crystal, symmetry, case, functional, remark, conduction-band effective mass [m_0], experiment
LiMgAs (lithium magnesium arsenide), "F-43m, #216", under an applied pressure of 5 GPa, DFT-LDA, -, 0.32, -
BeZnS2, P3m1, +2% uniaxial strain along [0001], GGA-PBEsol, -, 0.48, -
3C-SiC, -, +4.5% biaxial strain parallel to (110), GFN1-xTB (tight binding), -, 0.45, "unstrained SiC (3C, F-43m): electron mass 0.32 m_e (conductivity)"
CdTe (cadmium telluride), -, "+1% (001) biaxial strain, out-of-plane dimension fixed", GGA-PBE, -, 0.05, "unstrained CdTe (zincblende, F-43m): electron mass 0.0963 m_e (band edge)"
ZnSe (zinc selenide), -, under an applied pressure of 1.5 GPa, PBE+D3(BJ), -, 0.10, ZnSe (F-43m) at ambient pressure: electron mass 0.13 m_e
O3-NaCoO2, "R-3m, #166", -0.5% biaxial strain parallel to (0001), DFT-LDA, -, 1.03, -
zinc-blende GaP, F-43m, -, DFT-LDA, -, 0.31, "electron mass 0.334 m_e (n-type, cyclotron mass, B along [110], pulsed-field cyclotron resonance)"
B1 LiCl, -, +2.4% biaxial strain parallel to (001), GGA-PBEsol, -, 0.46, -
ordered Sc0.5In0.5N, "R-3m, #166", -, DFT-LDA, -, 0.71, -
Ga2AlN3 (gallium aluminum nitride), "P3m1, #156", -, GGA-PBEsol, -, 0.20, -
NaTlO2 (sodium thallium oxide), "R-3m, #166", under an applied pressure of 1.5 GPa, MS2, -, 0.23, -
Cs2AgBiCl6 double perovskite, Fm-3m, -, DFT-LDA, -, 0.36, -
ordered In0.25Ga0.5Al0.25As, "P-4m2, #115", at the lattice parameters of InGa2AlP4, GLLB-SC, doubtful, 0.33, -
beta-NaN3, -, +1% strain applied along the [11-20] axis, GGA-PBEsol, doubtful: the cell may not be fully relaxed, 1.51, -
SiSe2, "P41212, #92", -, GGA-PBEsol, -, 0.51, -
wurtzite ZnTe, "P63mc, #186", under an applied pressure of 4.5 GPa, DFT-LDA, -, 0.19, ZnTe (F-43m) at ambient pressure: electron mass 0.12 m_e (average weighted mass)
HfSiC2, "P3m1, #156", -0.8% strain applied along the [1-100] axis, r2SCAN meta-GGA, -, 0.33, -
KTcS4 (potassium technetium sulfide), "I41/a, #88", -, GGA-PBEsol, -, 0.69, -
c-BN, -, -, mBJ, -, 0.40, -
cristobalite-like GeSe2, "I-42d, #122", -, rSCAN, -, 0.71, -
wurtzite BP, -, under an applied pressure of 4 GPa, PBE+D3, -, 0.34, "BP (zincblende, F-43m) at ambient pressure: electron mass 0.67 m_e (300 K)"
B1 CaS, -, -1% strain applied along the [001] axis, WC, doubtful, 0.40, -
rock-salt MgS, Fm-3m, "+2% biaxial strain in the (001) plane, other dimensions held", GGA-PBE, -, 0.35, -
zinc-blende CdS, F-43m, -, GGA-PBE, -, 0.12, CdS (P63mc): electron mass 0.2 m_e (0 K)